Computed values

Formula; Space group; Case; Method; Remark; Result; experiment
Ni5Pt3CoFe3; Pmm2; -; EAM (force field); -; "shear modulus (Hill average) 54.97 GPa; Young's modulus (Hill average) 150.0 GPa; Poisson's ratio (Hill average) 0.364; longitudinal speed of sound in a polycrystal 4.436 km/s; transverse speed of sound in a polycrystal 2.051 km/s; elastic Debye temperature 303.0 K"; -
SnIn2Au2Sb; P-4m2; -; MACE-MPA-0 (machine-learned potential); -; lowest optical phonon at the zone centre (negative if imaginary) 37.93 cm⁻¹; -
GaLiS2; P3m1; -; SevenNet-l3i5 (machine-learned potential); without LO-TO splitting; highest zone-center phonon 453 cm-1; -
ScAs; P63/mmc; starting prototype: wurtzite; PBE; -; density of states within about 0.2 eV of the Fermi level 0.071 states/eV per atom; -
K2TlIn; F-43m; -; PET-OMat-S (machine-learned potential); without LO-TO splitting; highest zone-center phonon 120 cm-1; -
TiSiO4; Cmmm; -; PET-OMat-S (machine-learned potential); -; volume 9.4 Å³/atom; -
SnTiHf2O8; P2; -; r²SCAN; -; calculated band gap 3.48 eV; -
SnMnCl6; R3; (0001) biaxial strain, ε = +3%; BLYP; -; magnetic moment 0.62 μB/atom; -
Ni2CoFe; F-43m; -; revPBE; -; magnetic moment 1.43 μB/atom; -
Ti2HfPb3O9; P4mm; -; HSE06; -; calculated smallest direct gap 3.902 eV; -
GaInN2; R3m; -; PET-OMAD-S (machine-learned potential); -; lowest optical phonon at the zone centre (negative if imaginary) 101.3 cm⁻¹; -
MnCo2Fe3; P-3m1; -; LAK; -; magnetic moment 2.46 μB/atom; -
Al2GaScS6; R3; -; WC; doubtful: it includes the strain energy of another functional's geometry; formation energy -1.16 eV/atom; -
TiMo3Ru4; Cmmm; -; r2SCAN+rVV10; -; density of states within about 0.2 eV of the Fermi level 0.586 states/eV per atom; -
LaF3; Pm-3m; -; PBEsol; -; volume 24.9 Å³/atom; LaF3 (P-3c1): volume = 13.80 Å³/atom (diffraction)
Al2Ga4Sb2PN3; Pm; [001] axis strained uniaxially by +0.8%; PBEsol; -; "density of states within about 0.4 eV of the Fermi level 0.222 states/eV per atom; uniaxial stress, positive in tension 0.935 GPa"; -